First-principles data

rev-vdW-DF2 predicts that AgAl (P6_3/mmc) has a volume per atom of 17.1 Å³ per atom. When AgAl (R-3m) is measured, the volume is 17.18 Å³/atom (diffraction). GGA-PBEsol gives RuRh3 (Pm-3m) a volume per atom of 13.5 Å³ per atom. PET-OMAD-S (machine-learned potential) gives YAg (R-3m) a volume per atom of 23.0 Å³ per atom. Experimentally, YAg (Pm-3m) has a volume of 23.70 Å³/atom (diffraction). GGA-PBEsol gives NbWAlC (P6_3mc) a volume per atom of 13.7 Å³ per atom. revTPSS predicts that Sc2InN3 (P-3m1) has a volume per atom of 11.9 Å³ per atom. GFN1-xTB (tight binding) gives B1 lead monotelluride (+1.5% equibiaxial strain in (001)) a volume per atom of 31.1 Å³ per atom. When unstrained PbTe (Fm-3m) is measured, the volume is 33.61 Å³/atom (298 K, diffraction). GGA-PBE gives rhombohedral elemental antimony (R-3m) (under 2 GPa pressure) a volume per atom of 30.1 Å³ per atom. Experimentally, Sb (R-3m) at ambient pressure has a volume of 30.21 Å³/atom (299 K, diffraction). SevenNet-0 (machine-learned potential) gives tetragonal barium dioxide a volume per atom of 17.4 Å³ per atom. In experiments on it, the volume is 16.33 Å³/atom (diffraction). PBEsol+D3 gives zinc-blende beryllium telluride (-0.8% equibiaxial strain in (001)) a volume per atom of 21.5 Å³ per atom. PET-OMAD-S (machine-learned potential) gives ZrZn (Pm-3m) a volume per atom of 17.8 Å³ per atom. In the lab, it shows a volume of 18.56 Å³/atom (diffraction). DFT-LDA predicts that CoRuAl2 (P4/mmm) (SL with (m, n) = (2, 2)) has a volume per atom of 12.0 Å³ per atom. GGA-PBE gives beta-trilithium antimonide (under 4.5 GPa pressure) a volume per atom of 15.8 Å³ per atom. In experiments on Li3Sb (Fm-3m) at ambient pressure, the volume is 17.75 Å³/atom (diffraction). PET-MAD-S 1.6 (machine-learned potential) predicts that SrMg2N2 (P-3m1) has a volume per atom of 14.4 Å³ per atom. GGA-PBEsol predicts that cubic boron monoarsenide (+3% equibiaxial strain in (001)) has a volume per atom of 14.2 Å³ per atom. When unstrained BAs (F-43m) is measured, the volume is 13.63 Å³/atom (diffraction). PET-OMAD-S (machine-learned potential) gives wurtzite gallium(III) antimonide (P6_3mc) a volume per atom of 28.5 Å³ per atom. revPBE predicts that zinc-blende beryllium monosulfide (F-43m) (under 3 GPa pressure) has a volume per atom of 14.3 Å³ per atom. GGA-PBE gives InAlN2 (P3m1) (+0.8% equibiaxial strain in (0001)) a volume per atom of 13.4 Å³ per atom. DFT-LDA predicts that MoSi3C4 (P3m1) has a volume per atom of 10.8 Å³ per atom. GGA-PBEsol gives CdHgTe2 (R3m) a volume per atom of 34.4 Å³ per atom. r²SCAN predicts that Pd2GeSi (P4/mmm) has a volume per atom of 15.2 Å³ per atom. PET-OMat-S (machine-learned potential) gives gallium monoarsenide (GaAs) (-3% equibiaxial strain in (111)) a volume per atom of 22.7 Å³ per atom. Experimentally, unstrained GaAs (F-43m) has a volume of 22.59 Å³/atom (diffraction). GGA-PBEsol predicts that AlB2-type NbB2 (P6/mmm) has a volume per atom of 9.1 Å³ per atom. DFT-LDA gives zinc-blende ZnO a volume per atom of 11.5 Å³ per atom. In the lab, ZnO (P63mc) shows a volume of 11.90 Å³/atom (298 K, diffraction). GGA-PBE predicts that Pt2Ga3 (P-3m1) has a volume per atom of 17.0 Å³ per atom. When it is measured, the volume is 15.95 Å³/atom (diffraction). PBE+D3 predicts that CuAu-ordered GaAlN2 (+1% equibiaxial strain in (001)) has a volume per atom of 11.1 Å³ per atom. GGA-PBE gives Al (Fm-3m) a volume per atom of 16.5 Å³ per atom. In the lab, Al (Fm-3m) shows a volume of 16.41 Å³/atom (diffraction). r²SCAN gives SnSiO4 (I-4) a volume per atom of 17.8 Å³ per atom. PET-OMAD-S (machine-learned potential) gives InAl2P2Sb (P3m1) a volume per atom of 24.4 Å³ per atom. vdW-DF-C09 predicts that hcp rhenium (+1.5% equibiaxial strain in (10-10)) has a volume per atom of 14.9 Å³ per atom. Experiment gives unstrained Re (P63/mmc) a volume of 14.71 Å³/atom (diffraction). rSCAN predicts that BeZnS2 (P3m1) (ε_[0001] = -1%, uniaxial) has a volume per atom of 16.8 Å³ per atom. SevenNet-l3i5 (machine-learned potential) gives GaAlSb2 (C222) a volume per atom of 24.0 Å³ per atom. DFT-LDA predicts that lanthanum aluminium oxide (LaAlO3) (P-6m2) has a volume per atom of 16.0 Å³ per atom. When LaAlO3 (Pm-3m) is measured, the volume is 11.08 Å³/atom (diffraction).